First-principles data

At the r2SCAN level, CaAl₂TiO₆ (P4/mmm) shows an average volume per atom of 10 Å^3/atom.
According to PBE, Ba₂ZrTiO₆ (P4mm) (-1.2% isotropic strain within the (001) plane) has an average volume per atom of 14 Å^3/atom.
At the PBE level, Sr₂ScNbO₆ (P4/mmm) shows an average volume per atom of 14 Å^3/atom.
According to PET-OMat-S (machine-learned potential), Pb₃SeTe₂ (P3̄m1) (external pressure of 1 GPa) has an average volume per atom of 33 Å^3/atom.
According to PET-MAD-S 1.6 (machine-learned potential), PtCd₃Se₃Te (P4/mmm) has an average volume per atom of 23 Å^3/atom.
At the r2SCAN level, alpha-elemental iron shows an average volume per atom of 12 Å^3/atom. Experimentally, Fe (Im-3m) has a volume of 11.64 Å³/atom (10 K, diffraction).
At the PET-MAD-S 1.6 (machine-learned potential) level, VW₃Ge₂Si₆ (Cm) shows an average volume per atom of 14 Å^3/atom.
At the PET-MAD-S 1.6 (machine-learned potential) level, SnGePb₆ (P4̄2m) (+1.5% isotropic strain within the (001) plane) shows an average volume per atom of 39 Å^3/atom.
According to PET-MAD-S 1.6 (machine-learned potential), GeSiO₄ (C2) has an average volume per atom of 15 Å^3/atom.
According to PBE, Mn2PF (Pm) has an average volume per atom of 16 Å^3/atom.
According to PBEsol, YZnPb (Imma) has an average volume per atom of 23 Å^3/atom.
According to SevenNet-0 (machine-learned potential), In₂PSb (P3m1) (-2.4% isotropic strain within the (101̄0) plane) has an average volume per atom of 31 Å^3/atom.
At the r2SCAN+rVV10 level, rhombohedral molybdenum(IV) sulfide (+1.5% isotropic strain within the (0001) plane) shows an average volume per atom of 18 Å^3/atom. When unstrained MoS2 (R3m) is measured, the volume is 17.68 Å³/atom (diffraction).
According to PET-OMat-S (machine-learned potential), W₂RhCo₅ (Amm2) has an average volume per atom of 12 Å^3/atom.
According to LDA, In₂Ga₂NAs₃ (Pm) (-0.5% isotropic strain within the (100) plane) has an average volume per atom of 21 Å^3/atom.
At the r2SCAN level, MgSnGe₂Sb₄ (Cm) (uniaxial strain ε = -1.5% along [010]) shows an average volume per atom of 26 Å^3/atom.
According to LDA, La₂RuTiO₆ (Fm3̄m) (external pressure of 5 GPa) has an average volume per atom of 11 Å^3/atom.
At the PBEsol level, HfZr₂O₆ (Immm) (external pressure of 4 GPa) shows an average volume per atom of 11 Å^3/atom.
At the r2SCAN+rVV10 level, Ni₂Al (P3̄m1) shows an average volume per atom of 11 Å^3/atom.
At the r2SCAN level, KScNb₂O₆ (Amm2) shows an average volume per atom of 13 Å^3/atom.
At the PET-OMat-S (machine-learned potential) level, Na2S (Fm-3m) shows an average volume per atom of 24 Å^3/atom. Experimentally, Na2S (Fm-3m) has a volume of 23.39 Å³/atom (diffraction).
At the PBE level, AuCu₂ (I4/mmm) (uniaxial strain ε = +0.5% along [110]) shows an average volume per atom of 14 Å^3/atom.
According to r2SCAN, orthorhombic iron tetraboride (external pressure of 7.5 GPa) has an average volume per atom of 7 Å^3/atom. Experiment gives FeB4 (Pnnm) at ambient pressure a volume of 7.28 Å³/atom (diffraction).
According to PBEsol, Si₂Al₃ (Immm) has an average volume per atom of 15 Å^3/atom.
According to rev-vdW-DF2, Sn2CdO3 (Cmme) has an average volume per atom of 18 Å^3/atom.
At the RPBE level, ZnNiPCl (I-4m2) shows an average volume per atom of 18 Å^3/atom.
At the PBE+U level, Cs2Ti4Cr2O13 (C2/m) shows an average volume per atom of 14 Å^3/atom.
According to PBEsol, RbPbI2Br (Pmmm) (at 1.5 GPa, started as P21/m) has an average volume per atom of 40 Å^3/atom.
According to PET-MAD-S 1.6 (machine-learned potential), Hf₂Ti₃SiCN₃ (Imm2) has an average volume per atom of 13 Å^3/atom.
At the PBEsol level, alpha-caustic soda shows an average volume per atom of 10 Å^3/atom. When NaOH (P21/m) is measured, the volume is 10.98 Å³/atom (diffraction).
At the MACE-MPA-0 (machine-learned potential) level, Tl-1201 (Sr₂CuTlO₅) (P4/mmm) shows an average volume per atom of 14 Å^3/atom.
According to PET-OMAD-S (machine-learned potential), SnSi₃C₄ (P3m1) has an average volume per atom of 12 Å^3/atom.